Formula	Space group	Case	Functional	Remark	Result	experiment
orthorhombic Hf2Ti2NbC3N2	No. 44	-	SevenNet-0 (machine-learned potential)	-	energy of formation -1.24 eV/atom	-
anatase HfO2	-	neutral vacancy on the O sublattice, O-rich environment, 30 atoms per supercell	DFT-PBE	-	defect formation energy 6.61 eV	-
tetragonal Al3Sn	No. 139	neutral vacancy on the Sn sublattice, Al-rich environment, 32 atoms per supercell	PBE+D3(BJ)	doubtful: it includes the strain energy of another functional's geometry	defect formation energy 0.72 eV	-
Fe2AsI	P-6m2	-	DFT-PBEsol	-	lattice constant a 3.758 Å; lattice constant c 5.852 Å; density 7.272 g/cm³; mean distance to the nearest neighbour 2.426 Å; shortest distance between two atoms 2.219 Å	-
bcc W (110)	-	4.5 Å thick film	DFT-PBEsol	-	density of states within about 0.2 eV of the Fermi level 0.967 states/eV per atom	-
rhombohedral WS2	-	atomically thin sheet, 1-layer-thick film	HSE06@PBE	-	electron affinity 3.40 eV	-
hexagonal Tl3Br2I	No. 187	neutral O interstitial, 24-atom cell, chemical potentials of the pure elements	DFT-PBEsol	-	defect formation energy 0.32 eV	-
rock-salt PbSe	-	-	rVV10	-	theoretical band gap 0.32 eV	band gap 0.27 eV (powder, diffuse reflectance)
hexagonal ordered CaCl1.5Br0.5 (11-20)	No. 187	4.7 Å thick film	revPBE+D3(BJ)	doubtful: it includes the strain energy of another functional's geometry	surface energy 0.19 J/m2	-
MnFeNi2	I-4m2	(100) surface, 3.5 Å film	DFT-PBEsol	not the ground state	density of states within about 0.2 eV of the Fermi level 1.191 states/eV per atom; spin polarisation near the Fermi level -70.58 %; largest spin moment on one atom 3.740 μB	-
BaAu2	P6/mmm	(11-20) surface, 9.6 Å film	DFT-PBEsol	doubtful	density of states within about 0.2 eV of the Fermi level 0.288 states/eV per atom	-
stishovite (SiO2)	No. 136	(101) face, 11.3 Å thick film	HSE06@PBE	-	theoretical band gap 5.77 eV	bulk SiO2 (P42/mnm): optical gap 8.75 eV (single crystal, 290 K, optical absorption threshold)
monoclinic AuZnPt4	No. 6	-	DFT-PBEsol	-	volume 15.1 Å³/atom	-
In5GaSe5S	Cm	sheet, 1 layer	DFT (LDA)	-	hole mass (harmonic mean over directions) 3.218 m_e	-
orthorhombic TiGe2SiO8	No. 59	-	PBEsol+U	-	theoretical band gap 1.99 eV	-
orthorhombic ordered Sn0.5Ge0.5O2 (100)	No. 65	12.9 Å thick film	TPSS	-	ionization energy 8.02 eV	-
K2AgBi	Cmcm	-	SevenNet-0 (machine-learned potential)	-	volume 36.6 Å³/atom	K2AgBi (C2221): volume 35.01 Å³/atom (diffraction)
monoclinic ordered Sn0.5Ge2Si0.5N4	No. 6	-	LAK	-	theoretical widest gap near the Fermi level 2.649 eV; theoretical gap between filled and empty levels 2.649 eV	-
monoclinic NiCuAl2 (010)	No. 8	8.7 Å thick film	DFT-r2SCAN	doubtful: it includes the strain energy of another functional's geometry	surface energy 1.92 J/m2	-
NiCu3	R-3m	(11-20) surface, 5.0 Å film	SevenNet-0 (machine-learned potential)	-	surface energy 1.64 J/m2	-
trigonal LiSbTe2 (10-10)	No. 164	7.4 Å thick film	DFT-PBEsol	-	mean distance to the nearest neighbour 2.844 Å; distance between the film's outermost nuclei 6.059 Å; shortest distance between two atoms 2.810 Å	-
rhombohedral Co3In2S2	No. 166	neutral H interstitial, 28-atom host supercell	DFT-PBE	doubtful	density of states within about 0.4 eV of the Fermi level 0.636 states/eV per atom	-
ZnZrF6	Fm-3m	O substituting for F, 4.17% O	DFT-PBE	-	net spin moment of the cell 1 μB; largest spin moment on one atom 0.754 μB	-
orthorhombic KCl	No. 71	neutral vacancy on the K sublattice, biaxially strained by -1% in the (110) plane, supercell of 32 atoms, chlorine-rich	SevenNet-0 (machine-learned potential)	-	defect formation energy -0.56 eV	-